Calculated properties

| formula | symmetry | system | functional | remark | result | measured |
|---|---|---|---|---|---|---|
| MnCrSe2 | P-3m1, no. 164 | pressurized to 2.5 GPa | DFT-LDA | not the ground state; doubtful: it relaxed to a cell whose proportions differ from the given one's by over 8% | electronic DOS in a window of about ±0.2 eV centered on the Fermi energy 1.228 states/eV per atom; mean magnitude of the group velocity on the Fermi surface 2.054 10⁵ m/s; spin polarization near the Fermi level 16.38 %; maximum atom-resolved spin moment 1.907 Bohr magnetons | - |
| Ni3Co | I4/mmm, no. 139 | +3% uniaxial deformation along [001], cell otherwise fixed | DFT-LDA | - | magnetic moment per atom 0.86 μB per atom | unstrained Ni3Co (Fm-3m): saturation moment per atom = 0.9 μB (extrapolated to 0 K and infinite field, magnetic induction) |
| AlCoNb2S2 | Pm, no. 6 | - | PET-OMat-S (machine-learned potential) | - | volume 15.5 A^3/atom | - |
| SnGeO4 | Cmmm, no. 65 | -1.5% strain applied along the [001] axis | DFT (PBE) | - | strain energy 2.306 meV per atom; σ (uniaxial, tension positive) -4.361 GPa | - |
| PtZrSi | F-43m, no. 216 | -0.5% isotropic strain within the (001) plane | DFT-LDA | - | volume 18.3 A^3/atom | unstrained PtZrSi (Pnma): volume = 16.17 Å³/atom (295 K, diffraction) |
| Ge4S2SeTe | Pm, no. 6 | +2% isotropic strain within the (001) plane | HSE06@PBE | - | calculated lowest direct band-gap energy E_dir 1.300 eV | - |
| Ba2GeMoO6 | P4/mmm, no. 123 | - | DFT (r2SCAN) | - | electronic DOS in a window of about ±0.2 eV centered on the Fermi energy 0.181 states/eV per atom; spin polarization near the Fermi level 55.15 %; maximum atom-resolved spin moment 0.673 Bohr magnetons | - |
| Ga3PAs2 | P3m1, no. 156 | +0.5% isotropic strain within the (0001) plane | PBE0@PBE | - | calculated lowest direct band-gap energy E_dir 1.902 eV | - |
| GaAuMn6C2 | P4/mmm, no. 123 | -0.5% isotropic strain within the (100) plane | PW91 | doubtful: it includes the strain energy of another functional's geometry | strain energy 1.330 meV per atom | - |
| CoMnLi2P2 | P-4m2, no. 115 | +1% biaxial strain parallel to (001), zero out-of-plane strain | DFT (PBE) | - | mean distance to the closest neighbouring atom 2.365 Å; shortest bond length from Li to its first coordination sphere 2.636 Å; distance from Li to its farthest first-shell neighbor 2.771 Å | - |
| Li2IrGa | F-43m | - | optB88-vdW | - | min. optical phonon freq. at Γ (imag. as negative) 169.2 cm-1 | - |
| Ta3SbO10 | Pmm2, no. 25 | +2.4% strain applied along the [001] axis | DFT (PBEsol) | - | volume 14.0 A^3/atom | - |
| AlB7As8 | Fmm2 | - | r²SCAN+D3(BJ) | - | calculated density 3.780 g/cc; mean distance to the closest neighbouring atom 1.975 Å; unit-cell edge length a 6.914 Å; b 14.90 Å; lattice parameter c 11.98 Å; As-site bond distance averaged over the first neighbor shell 1.972 Å | - |
| TiSn3O8 | I-42m | - | PBE+SOC | - | calculated lowest direct band-gap energy E_dir 1.859 eV | - |
| eldfellite (FeNaS2O8) | - | - | DFT (PBEsol) | - | average of the 2 shortest interatomic distances from the Na site 2.381 Å | - |
| Ga6PAs2Sb3 | Pm, no. 6 | - | DFT (PBEsol) | - | E_f -0.18 eV/atom | - |
| MoW2O9 | Cmmm, no. 65 | +1.5% shear deformation between [001] and [010] | HSE06@PBE | - | calculated bandgap 1.85 eV | - |
| VWO3F2 | Cmcm, no. 63 | - | DFT (r2SCAN) | - | magnetic moment per atom 0.43 μB per atom | - |
| rutile vanadium(IV) oxide | - | pressurized to 5 GPa | DFT-LDA | - | electronic DOS in a window of about ±0.2 eV centered on the Fermi energy 0.754 states/eV per atom | - |
| PtVGeSi | Pm | - | DFT (PBEsol) | - | calculated density 9.732 g/cc; mean distance to the closest neighbouring atom 2.460 Å; unit-cell edge length a 5.701 Å; b 3.253 Å; lattice parameter c 6.380 Å; interaxial angle β in the conventional cell 91.05 ° | - |
| AlGa4P5 | Cm, no. 8 | +1% isotropic strain within the (001) plane | DFT (PBE) | - | unit-cell edge length a 13.04 Å; b 3.933 Å; lattice parameter c 9.530 Å; calculated density 3.622 g/cc; mean distance to the closest neighbouring atom 2.388 Å; shortest bond length from Ga to its first coordination sphere 2.387 Å | - |
| hafnium zirconate (HfZrO4) | P-4m2, no. 115 | +3% isotropic strain within the (001) plane | PET-OMat-S (machine-learned potential) | - | strain energy 33.26 meV per atom; avg. in-plane stress (+ = tension) 14.76 GPa | - |
| α-molybdenum diboride | P6/mmm, no. 191 | - | DFT (PBE) | - | calculated density 7.397 g/cc; mean distance to the closest neighbouring atom 1.969 Å; unit-cell edge length a 3.026 Å; lattice parameter c 3.329 Å; average of the 12 shortest interatomic distances from the Mo site 2.413 Å | density = 7.78 g/cm³ (AlB2 type, X-ray density), a = 3.037, c = 3.058 Å (AlB2 type) |
| GaInPAs | P-4m2, no. 115 | - | DFT (PBEsol) | - | effective mass of electrons 0.03 mₑ | - |